First-principles data

Task: estimate the PBE result for a neutral Cu vacancy in L12 CuPt3 [Pm-3m] (32-atom cell).
Answer: average outward movement of the atoms coordinating the defect site -0.031 Å and displacement d_max of the most displaced host atom 0.031 Å

As measured, WTe2 (Pmn21) has a work function of 4.9 eV ((001) face, laser ARPES).
Q: What does LDA give for a sheet of WTe2 [Pmn21] (1 layer)?
A: The vacuum work function is 4.57 eV.